Computed values

When kesterite-type Ag2ZnGeS4 is calculated with r2SCAN meta-GGA, the magnetization M is 0.00 μB per atom. When the (013) surface of La3Ni4Si4 in Immm (no spin) is calculated with GGA-PBEsol, the E$_{surf}$ is 1.38 J/m². When the (001) surface plane of barium titanium oxide Ba$_2$TiO$_4$ in I4/mmm is calculated with r2SCAN+rVV10, the E$_{surf}$ is 0.58 J/m². When FeCo5Ga4 in P4/mmm is calculated with r2SCAN meta-GGA, the ΔH$_f$ is -0.20 eV/atom. When ZnTe in F-43m (no spin) is calculated with r2SCAN+rVV10, the calculated direct band gap is 1.84 eV. In experiments on ZnTe (F-43m), the band gap is 2.26 eV. We ran r2SCAN meta-GGA on the (30$\bar{3}$4) surface plane of Er$_2$Zr$_3$Sn$_4$ intermetallic in P6$_3$/mcm and found that its work function φ is 3.83 eV. We ran r2SCAN meta-GGA on the (110) surface plane of holmium cadmium germanide Ho$_2$CdGe$_2$ in P4/mbm and found that its E$_{surf}$ is 1.26 J/m². When the lanthanum tin oxide La$_3$SnO$_6$ in R3 is calculated with r2SCAN meta-GGA, the average volume per atom is 17.5 Å^3/atom. When the rubidium bismuth telluride RbBiTe$_2$ in R$\bar{3}$m is calculated with r2SCAN meta-GGA, the bulk modulus is 27 GPa. When Cu$_6$Zn$_3$Al intermetallic in P2$_1$/m is calculated with r2SCAN meta-GGA, the average volume per atom is 12.3 Å^3/atom. When the (221) surface of Ta3Al in Cmcm is calculated with r2SCAN+rVV10, the E$_{surf}$ is 2.78 J/m². When the cesium sodium gadolinium chloride Cs$_2$NaGdCl$_6$ in Fm$\bar{3}$m is calculated with r2SCAN meta-GGA (remark: the magnetic order is undecided), the magnetization M is 0.70 μB per atom. When CaTa11Si24 in C2 is calculated with r2SCAN meta-GGA, the shear modulus G is 141 GPa and the Young's modulus E is 336 GPa. When Sr$_7$Mn$_4$SnSb$_4$O$_{24}$ in P1 is calculated with HSE06 hybrid DFT, the calculated bandgap is 2.19 eV. When AgInSiSe$_4$ in I$\bar{4}$ is calculated with r2SCAN+rVV10, the average volume per atom is 26.8 Å^3/atom. We ran r2SCAN meta-GGA on the calcium gallium niobium fluoride Ca$_7$GaNb$_8$F$_{48}$ in P$\bar{1}$ and found that its ΔH$_f$ is -3.53 eV/atom. When the lithium strontium manganese nitride Li$_3$SrMnN$_3$ in R$\bar{3}$ is calculated with r2SCAN meta-GGA, the dω/dP of the highest-frequency Γ-point mode is 6.34 cm⁻¹ per GPa, the −∂ln ω/∂ln V of the highest-frequency phonon at Γ is 0.69, the pressure coefficient of the highest-frequency Raman mode is 6.34 cm⁻¹ per GPa, the γ$_{min}$ for Γ-point modes with ω > 50 cm⁻¹ is 0.58, the bulk modulus from hydrostatic compression is 86 GPa and the ω$_{max}$(Γ) without LO-TO splitting is 797 cm^-1. When ordered ZnGeAs$_{0.5}$P$_{1.5}$ in C2 is calculated with r2SCAN meta-GGA, the ΔH$_f$ is -0.27 eV/atom. When Sc$_6$Ni$_2$Pd intermetallic in Immm is calculated with r2SCAN meta-GGA, the shear modulus G is 27 GPa and the Young's modulus E is 74 GPa. When Ca$_{12}$PbTi$_{11}$(BO$_3$)$_{24}$ in P$\bar{1}$ is calculated with r2SCAN meta-GGA, the calculated bandgap is 3.43 eV. We ran r2SCAN meta-GGA on Ag$_4$HgGe$_2$S$_7$ in Cc and found that its crystal density is 5.24 g cm⁻³, its decomposition energy (negative if stable) is 3 meV atom⁻¹ and its energy of cohesion is 3.18 eV/atom. As measured, it has a density of 5.321 g/cm³ (monoclinic, X-ray density). We ran GGA-PBEsol on the barium gallium nitride Ba$_3$Ga$_3$N$_5$ in C2/c and found that its calculated bandgap is 1.57 eV. We ran r2SCAN meta-GGA on the (101) surface plane of cadmium tin sulfide Cd$_2$SnS$_4$ in I$\bar{4}$2m and found that its E$_{surf}$ is 0.33 J/m². We ran r2SCAN meta-GGA on the (311) surface plane of Al in Fm$\bar{3}$m and found that its E$_{surf}$ is 1.12 J/m². Experimentally, Al (Fm-3m) has a mean surface energy of 1.08 J/m² (solid at melting point).